rhombohedral Pt-Pd-Ni compound PtPd<sub>2</sub>Ni (space group R3m, No. 160) | EAM (force field) | V/N 14.0 Å³/atom
SiSn (space group P63mc) | DFT-PBEsol | V/N 26.9 Å³/atom
trigonal indium aluminum phosphide (InAl<sub>2</sub>P<sub>3</sub>) (space group P3m1, No. 156) | PET-OMat-S (machine-learned potential) | V/N 22.6 Å³/atom
orthorhombic titanium palladium silicide (TiPdSi<sub>2</sub>) (space group Pmn2<sub>1</sub>, No. 31) | MACE-MPA-0 (machine-learned potential) | V/N 14.2 Å³/atom
SnSiGe2 (space group R3m) | MACE-MPA-0 (machine-learned potential) | V/N 25.3 Å³/atom
tetragonal potassium gold germanide (KAu<sub>4</sub>Ge<sub>2</sub>) (space group I4/mcm, No. 140) | DFT-PBE | V/N 22.7 Å³/atom
cubic calcium magnesium germanide (CaMgGe) (space group F-43m, No. 216) | PBEsol+D3(BJ) | V/N 24.3 Å³/atom
Mo5WRe2 (space group P-4m2) | SevenNet-0 (machine-learned potential) | V/N 15.9 Å³/atom
orthorhombic Ga1 In1 S2 Te1 (space group Imm2, No. 44) | DFT-PBEsol | V/N 28.0 Å³/atom
cubic Ti-W compound TiW<sub>3</sub> (space group Fm-3m, No. 225) | EAM (force field) | V/N 16.3 Å³/atom
cubic Ge5 Si3 (space group P-43m, No. 215) | DFT-PBE | V/N 22.3 Å³/atom
Cu2NiSn (space group P21/m) | SevenNet-0 (machine-learned potential) | V/N 13.8 Å³/atom; vs experiment: Cu2NiSn (Fm-3m): volume = 13.26 Å³/atom (diffraction)
orthorhombic platinum lithium zinc germanide (Pt<sub>3</sub>Li<sub>3</sub>ZnGe) (space group Pmm2, No. 25) | DFT-PBEsol | V/N 14.0 Å³/atom
α-PbO2-type germanium dioxide | rigid-ion Morse (force field) | V/N 9.3 Å³/atom; vs experiment: GeO2 (P42/mnm): volume = 9.22 Å³/atom (diffraction)
FeB-type TiSi (space group Pnma) | DFT-PBEsol | V/N 14.5 Å³/atom
monoclinic Bi1 Sb1 Te3 (space group P2/m, No. 10) | PET-OMat-S+D3(BJ) (machine-learned potential) | V/N 33.0 Å³/atom
orthorhombic lead zirconium tin oxide (PbZrSn<sub>2</sub>O<sub>8</sub>) (space group Cmm2, No. 35) | DFT-PBEsol | V/N 12.8 Å³/atom
cubic barium titanate (space group Pm-3m, No. 221) | DFT-r2SCAN | V/N 12.7 Å³/atom; vs experiment: volume = 12.86 Å³/atom (diffraction)
orthorhombic iron nickel boride (FeNiB<sub>2</sub>) (space group Pmn2<sub>1</sub>, No. 31) | MACE-MPA-0 (machine-learned potential) (remark: doubtful: it relaxed to a cell whose proportions differ from the given one's by over 8%) | V/N 7.9 Å³/atom
monoclinic Ge1 Ni1 Pd1 Si1 (space group P2<sub>1</sub>, No. 4) | DFT-PBEsol | V/N 13.9 Å³/atom
Au4Ag (space group Immm) | EAM (force field) | V/N 16.9 Å³/atom
monoclinic Ge6 Pb1 Sn1 Te8 (space group Cm, No. 8) | PET-OMat-S (machine-learned potential) | V/N 30.0 Å³/atom
monoclinic Ge1 Ni1 Pd3 Pt2 Si2 (space group Pm, No. 6) | MACE-MPA-0 (machine-learned potential) | V/N 14.3 Å³/atom
monoclinic Ge1 S2 Sn1 (space group P2<sub>1</sub>/m, No. 11) | rev-vdW-DF2 | V/N 22.9 Å³/atom